Relaxed structures from a DFT study of interstitial N in La2O3 (P-3m1)

They can include metastable forms and reference structures, such as a clean host or a free molecule. Learned potentials proposed many of the starting structures, and made any amorphous part.

A periodic cell (La24NO36, charge +1, atomic moments summing to 1.5 μB), relaxed in r2SCAN with forces of up to 0.26 eV/Å left:
61
Lattice="7.8705 0 -6.1266 -3.9353 6.8161 -6.1266 3.9353 6.8161 6.1266" pbc="T T T"
O 5.958 5.635 -8.257
O 1.913 5.671 -8.196
O 3.999 9.172 -8.238
La 3.934 4.567 -7.588
La 5.914 7.908 -7.609
La 2.068 7.974 -7.618
O 3.977 6.843 -6.167
O 2.004 3.416 -6.12
O 6.009 3.378 -6.102
O -0.03 6.876 -6.134
O 2.011 10.23 -6.125
O 5.93 10.261 -6.079
O 7.612 13.031 -6.031
La 4.083 2.282 -4.689
La 0 9.002 -4.676
La 2.027 5.65 -4.633
La 5.957 5.745 -4.609
La 3.92 9.086 -4.599
La 7.866 9.149 -4.632
La 7.935 2.456 -4.489
La -1.909 5.618 -4.524
La 5.767 12.415 -4.451
O 6.049 1.094 -3.973
O 0.045 4.54 -3.976
O 4.012 4.564 -3.999
O 1.995 7.913 -3.97
O 7.923 4.668 -3.906
O -1.998 7.903 -3.92
O 5.913 7.998 -3.937
O 3.836 11.323 -3.852
O 7.862 11.386 -3.854
O 0.07 2.254 -2.26
O 4.108 2.327 -2.263
O 2.025 5.648 -2.181
O 9.933 5.74 -2.21
O 0.011 8.981 -2.225
O 1.888 12.558 -2.151
O 5.942 5.733 -2.149
O 3.926 9.083 -2.114
O 7.891 9.103 -2.144
La 2.173 1.242 -1.671
La 9.836 8.018 -1.6
La 0.005 11.197 -1.64
La 0.067 4.504 -1.49
La 4.019 4.562 -1.518
La 7.939 4.637 -1.451
La 1.976 7.902 -1.511
La 5.908 7.999 -1.489
La 3.853 11.367 -1.432
N 0.296 0.516 -0.082
O 1.996 3.374 -0.045
O 0.033 6.824 0.001
O 3.961 6.807 0.045
O 7.967 6.759 0.022
O 1.92 10.273 -0.024
La 2.022 5.739 1.484
La 5.881 5.675 1.494
La 4.006 9.077 1.468
O 3.943 4.472 2.105
O 1.978 8.015 2.134
O 6.023 7.978 2.074
